First-principles data

monoclinic CoC<sub>2</sub>N<sub>2</sub>S<sub>2</sub> (C2/m, no. 12), at a pressure of 0.5 GPa by PBEsol+DMFT => calculated E<sub>gap</sub> 2.5 eV; vs measured: CoC2N2S2 (C2/m) at ambient pressure: band gap 3.2 eV (powder, diffuse reflectance)
CsScSe2 (C2/c) by HSEsol => calculated E<sub>gap</sub> 2.9 eV
hexagonal Ti<sub>2</sub>NP (P6<sub>3</sub>/mmc, no. 194) by PBEsol => calculated E<sub>gap</sub> 0.0 eV
tetragonal intermetallic VPd<sub>2</sub>Au (P4/mmm, no. 123) by TM => calculated E<sub>gap</sub> 0.0 eV
tetragonal CuHg<sub>2</sub>InSe<sub>4</sub> (copper mercury indium selenide) (I-42m, no. 121), same cell size and shape as CuHg<sub>2</sub>GaSe<sub>4</sub> by r2SCANh => calculated E<sub>gap</sub> 0.3 eV
orthorhombic La<sub>2</sub>Co<sub>4</sub>Bi<sub>3</sub>As (lanthanum cobalt bismuth arsenide) (Amm2, no. 38) by HSE06 (remark: doubtful: the cell isn't fully relaxed) => calculated E<sub>gap</sub> 0.0 eV
CsK2I3 (P-3m1), on the lattice of RbK2I3 by DSH => calculated E<sub>gap</sub> 6.6 eV
monoclinic cesium nitrite (C2, no. 5) by HSE06 => calculated E<sub>gap</sub> 4.5 eV
tetragonal PbGe<sub>3</sub> (lead germanide) (I-42d, no. 122) by r2SCAN+rVV10+SOC => calculated E<sub>gap</sub> 0.0 eV
rhombohedral Hg<sub>7</sub>S<sub>5</sub>Se<sub>2</sub> (R3m, no. 160), same cell size and shape as Cd<sub>7</sub>S<sub>5</sub>Se<sub>2</sub> by LDA => calculated E<sub>gap</sub> 0.0 eV
hexagonal tungsten mononitride (P-62m, no. 189), same cell size and shape as TaN by r²SCAN => calculated E<sub>gap</sub> 0.0 eV
La6MoO12 (R-3), at 6 GPa by HSE06 => calculated E<sub>gap</sub> 3.7 eV
orthorhombic ordered RbTa<sub>0.5</sub>Nb<sub>0.5</sub>O<sub>3</sub> (Imm2, no. 44) by HISS => calculated E<sub>gap</sub> 4.4 eV
rhombohedral intermetallic Y<sub>4</sub>Ga<sub>2</sub>Al (R-3m, no. 166) by BEEF-vdW => calculated E<sub>gap</sub> 0.0 eV
rhombohedral Ca<sub>3</sub>Bi<sub>2</sub>Se<sub>6</sub> (calcium bismuth selenide) (R-3m, no. 166) by DD-r2SCANH => calculated E<sub>gap</sub> 1.8 eV
orthorhombic CrFeCoGaC (Pmmm, no. 47) by PBEsol => calculated E<sub>gap</sub> 0.0 eV
tetragonal LiCd<sub>2</sub>InSe<sub>4</sub> (lithium cadmium indium selenide) (I-42m, no. 121) by AM05 => calculated E<sub>gap</sub> 1.2 eV
trigonal ordered Mg<sub>0.25</sub>Zn<sub>0.75</sub>S<sub>0.75</sub>Te<sub>0.25</sub> (P3m1, no. 156) by GW (G0W0 from HSE06) => calculated E<sub>gap</sub> 1.7 eV
trigonal MgCaNi<sub>2</sub>P<sub>2</sub> (magnesium calcium nickel phosphide) (P-3m1, no. 164) by PBEsol => calculated E<sub>gap</sub> 0.0 eV
monoclinic Ba<sub>2</sub>SnPbO<sub>6</sub> (barium tin lead oxide) (C2/m, no. 12), -2% [100] uniaxial strain by HSE06 => calculated E<sub>gap</sub> 1.5 eV
rhombohedral BaSrBiBr (barium strontium bismuth bromide) (R-3m, no. 166) by TPSSh => calculated E<sub>gap</sub> 2.3 eV
tetragonal InScAl<sub>2</sub>Sb<sub>4</sub> (indium scandium aluminum antimonide) (I-4, no. 82) by BLYP => calculated E<sub>gap</sub> 0.9 eV
rhombohedral B<sub>4</sub>P<sub>2</sub>AsSb (R3m, no. 160), at a pressure of 12 GPa by HSE06 => calculated E<sub>gap</sub> 0.7 eV
monoclinic K<sub>2</sub>CaIBr<sub>3</sub> (Cm, no. 8) by HSE06 => calculated E<sub>gap</sub> 4.6 eV
TiP-type zirconium monoarsenide, +1.8% [11-20]/[0001] shear strain by rSCAN => calculated E<sub>gap</sub> 0.0 eV; vs measured: unstrained ZrAs (P63/mmc): band gap 0 eV (metallic, no gap)
trigonal Sr<sub>2</sub>TeBr<sub>2</sub> (P-3m1, no. 164) by vdW-DF3-opt2 => calculated E<sub>gap</sub> 2.8 eV
hexagonal CuCNS (P6<sub>3</sub>mc, no. 186), +5.4% [0001]/[1-100] shear strain by DD-r2SCANH => calculated E<sub>gap</sub> 3.8 eV; vs measured: unstrained CuCNS (P63mc): band gap 3.6 eV
Zr2SSe2Te (Pm), +2.4% uniaxial strain along [001] by HSE12 => calculated E<sub>gap</sub> 0.6 eV
LaNbO4 (I41/a) by r2SCAN0 => calculated E<sub>gap</sub> 6.9 eV; vs measured: LaNbO4 (monoclinic fergusonite, C2/c): band gap 4.35 eV (powder, UV-vis diffuse reflectance)
orthorhombic ordered Mo<sub>0.625</sub>W<sub>0.375</sub> (Cmmm, no. 65) by rSCAN => calculated E<sub>gap</sub> 0.0 eV
trigonal scandium oxysulfide (P-3m1, no. 164), (0001)-plane biaxial strain: +3%, cell clamped out of plane by sX-LDA => calculated E<sub>gap</sub> 2.9 eV
cubic barium zirconate, +4.5% [110]/[001] shear strain by r²SCAN => calculated E<sub>gap</sub> 3.5 eV; vs measured: unstrained BaZrO3 (Pm-3m): band gap 5.02 eV (powder, diffuse reflectance)